DFT results

Task: estimate the DFT-PBEsol result for Zr3MoN4 (Pmm2).
Answer: calculated band gap 0.00 eV

Q: What does SCAN+rVV10 give for β-MoNi4?
A: The calculated band gap is 0.00 eV.
In experiments on MoNi4 (I4/m), the band gap is 0 eV (metallic, no gap).

Q: What does DFT-PBEsol give for ScCo4Zn (F-43m)?
A: The calculated band gap is 0.00 eV.

Q: What does M08-SO give for Li12SbAs3 (Pm-3m)?
A: The calculated band gap is 3.83 eV.

Q: What does hybrid DFT (HSE06) give for Pb3Sn3Se2Te4 (C2/m) ((010) biaxial strain, ε = -1.5%)?
A: The calculated band gap is 0.35 eV.

Task: estimate the DFT (r2SCAN) result for In2Ga2AsP2Sb (P2).
Answer: calculated band gap 0.29 eV

Q: What does HSE12 give for MgZnO2 (R-3m)?
A: The calculated band gap is 4.96 eV.
In experiments on Mg0.5Zn0.5O (alloy), the band gap is 4.5 eV (film).

Task: estimate the rVV10 result for Pt3STeSe4 (P1).
Answer: calculated band gap 0.00 eV

Task: estimate the r2SCAN+D3(BJ) result for RbLiHgSe2 (I-4m2).
Answer: calculated band gap 1.21 eV

Task: estimate the hybrid DFT (HSE06) result for In4Ga2P3As3 (Pmm2).
Answer: calculated band gap 0.94 eV

Q: What does HISS+SOC give for TaRuIrCu (Pmmm)?
A: The calculated band gap is 0.00 eV.

Task: estimate the hybrid DFT (HSE06) result for Ca2H3Br (P-3m1).
Answer: calculated band gap 2.55 eV

Task: estimate the DFT (LDA) result for Ge7Sn3 (Imm2).
Answer: calculated band gap 0.00 eV

Q: What does MS2 give for GaAlNSb (Pmc21)?
A: The calculated band gap is 0.00 eV.

Q: What does DFT-PBEsol give for Pd9AlIn2 (Immm)?
A: The calculated band gap is 0.00 eV.

Task: estimate the DD-r2SCANH result for TiSi5C6 (R3).
Answer: calculated band gap 2.81 eV